ordered Ta₂V₃Ge₀.₅Si₀.₅ [P3̄m1], under biaxial strain of +2% in the (0001) plane; WC; DOS within ~0.4 eV of E_F 1.133 states/eV per atom
ordered FeCoPd₂As₁.₅P₀.₅ [Fmm2], [010], [001] shear strain component = +3.6%; r2SCAN+rVV10; DOS within ~0.4 eV of E_F 0.736 states/eV per atom; strain energy 1.532 meV/atom; shear stress 1.058 GPa
Ba₃HfZr₂Sb₆ [C2/m]; HISS; DOS within ~0.4 eV of E_F 0.136 states/eV per atom
Ru₃Pd₃Al₅Sn [Cmm2], lattice fixed to that of Ru₃Pd₃Al₅Ga; PBEsol; DOS within ~0.4 eV of E_F 0.247 states/eV per atom
Hf₃Nb₄N₇ [R3̄m], external pressure of 6 GPa; PBEsol; DOS within ~0.4 eV of E_F 0.381 states/eV per atom
Nb₃MoSe₂Te₆ [P3m1], -1% uniaxial strain parallel to [11̄00]; r2SCAN+rVV10; DOS within ~0.4 eV of E_F 0.645 states/eV per atom; strain energy 0.878 meV/atom; uniaxial tensile stress (negative in compression) -1.004 GPa
VAu4 [C2/m], +1% biaxial strain in the (100) plane; r2SCAN; DOS within ~0.4 eV of E_F 0.451 states/eV per atom; max. atomic spin moment m_s 2.457 μ_B; strain energy 1.548 meV/atom; mean in-plane stress σ_∥ (positive = tensile) 1.416 GPa [lab value: unstrained VAu4 (I4/m): ordered moment = 1 μB (for V, pulsed-field magnetization)]
V4Fe7RhSi4 [P-43m], on the lattice of Mn4Fe7RhSi4; LDA; DOS within ~0.4 eV of E_F 1.089 states/eV per atom; spin polarization near the Fermi level 37.91 %; max. atomic spin moment m_s 0.681 μ_B
Y₂Zr₂BiSb [Cmmm]; PBEsol; DOS within ~0.4 eV of E_F 0.896 states/eV per atom; energy relative to the Cmcm ordering -0.661 meV/atom
Pt₃In₂ [P6₃/mmc]; MS1; DOS within ~0.4 eV of E_F 0.221 states/eV per atom
CrRh₂Ni₉ [P4/mmm]; OFR2; DOS within ~0.4 eV of E_F 1.545 states/eV per atom; spin polarization near the Fermi level -14.97 %; max. atomic spin moment m_s 2.383 μ_B
Fe₆CoPtNi₄ [Amm2]; GAM; DOS within ~0.4 eV of E_F 0.805 states/eV per atom; spin polarization near the Fermi level -65.69 %; max. atomic spin moment m_s 2.879 μ_B
NbInF₃ [Pm3̄m]; r2SCAN+rVV10 (remark: doubtful: a missing or small moment may come from starting with too little spin, or none); DOS within ~0.4 eV of E_F 1.124 states/eV per atom
ordered Ta₈Al₀.₅Ga₀.₅ [C2/m], external pressure of 7.5 GPa; OFR2; DOS within ~0.4 eV of E_F 0.936 states/eV per atom
CoPt2Ni9 [P4/mmm], +1.6% uniaxial strain along [100], other dimensions held; r2SCAN; DOS within ~0.4 eV of E_F 1.111 states/eV per atom; spin polarization near the Fermi level -72.09 %; max. atomic spin moment m_s 2.061 μ_B; strain energy 2.428 meV/atom; uniaxial tensile stress (negative in compression) 4.664 GPa
ordered Sc₄Pt₂CuZn₀.₅Cd₀.₅ [P2/m], under biaxial strain of -2.4% in the (001) plane; r2SCAN+SOC; DOS within ~0.4 eV of E_F 0.560 states/eV per atom
LaLu₂O₄ [Cmcm]; vdW-DF-cx; DOS within ~0.4 eV of E_F 0.225 states/eV per atom
MnAu9Cu2 [P4/mmm]; OFR2; DOS within ~0.4 eV of E_F 0.346 states/eV per atom; spin polarization near the Fermi level -22.88 %; max. atomic spin moment m_s 4.148 μ_B
In₂AlN₂P [P3m1]; HSE06; DOS within ~0.4 eV of E_F 0.034 states/eV per atom
ordered Zr₀.₅Ti₀.₅N [C2], under biaxial strain of -1.5% in the (010) plane; r2SCAN; DOS within ~0.4 eV of E_F 0.388 states/eV per atom; strain energy 8.353 meV/atom; mean in-plane stress σ_∥ (positive = tensile) -8.591 GPa
CaZn₇O₁₂ [Im3̄], under biaxial strain of +2% in the (001) plane; r2SCAN; DOS within ~0.4 eV of E_F 0.750 states/eV per atom; strain energy 4.784 meV/atom; mean in-plane stress σ_∥ (positive = tensile) 3.680 GPa
NiAlCl₆ [C2/m]; rev-vdW-DF2; DOS within ~0.4 eV of E_F 0.356 states/eV per atom; spin polarization near the Fermi level 82.08 %; max. atomic spin moment m_s 0.676 μ_B
CaLaLiIn [P4̄3m]; PBEsol; DOS within ~0.4 eV of E_F 0.892 states/eV per atom; energy relative to the F4̄3m ordering 25.77 meV/atom
Zr3TaMn8 [R3m], no spin; r2SCAN; DOS within ~0.4 eV of E_F 1.353 states/eV per atom
LiZrNiIn [P4₂22]; SG4; DOS within ~0.4 eV of E_F 0.673 states/eV per atom; energy relative to the F4̄3m ordering 242.9 meV/atom
ordered Zr₀.₅Ti₃.₅AuAg [I4mm], under biaxial strain of +2.25% in the (001) plane, other dimensions fixed; vdW-DF-cx; DOS within ~0.4 eV of E_F 0.819 states/eV per atom
Cr₃Hf₂Ta₃C₈ [P2/m], +4.5% uniaxial strain parallel to [001]; HSE06; DOS within ~0.4 eV of E_F 0.185 states/eV per atom; spin polarization near the Fermi level 31.03 %; max. atomic spin moment m_s 2.475 μ_B
HfVO4 [I41md], +1.5% uniaxial strain along [100]; PBEsol; DOS within ~0.4 eV of E_F 0.363 states/eV per atom; spin polarization near the Fermi level 94.00 %; max. atomic spin moment m_s 0.996 μ_B; strain energy 2.856 meV/atom; uniaxial tensile stress (negative in compression) 5.802 GPa
Ca₃La₆BC₂Sn₃ [C2/m]; optB88-vdW; DOS within ~0.4 eV of E_F 0.488 states/eV per atom
TiCr₂AlC₂ (chromium titanium aluminum carbide) [P6₃/mmc], external pressure of 10 GPa; HSE06; DOS within ~0.4 eV of E_F 0.293 states/eV per atom; spin polarization near the Fermi level 33.18 %; max. atomic spin moment m_s 1.999 μ_B
Cd₄Cu₂S₅O [C2/m], external pressure of 7.5 GPa; HSE06; DOS within ~0.4 eV of E_F 0.111 states/eV per atom
Ta₄ReSe₁₀ [Cm]; PBEsol; DOS within ~0.4 eV of E_F 0.433 states/eV per atom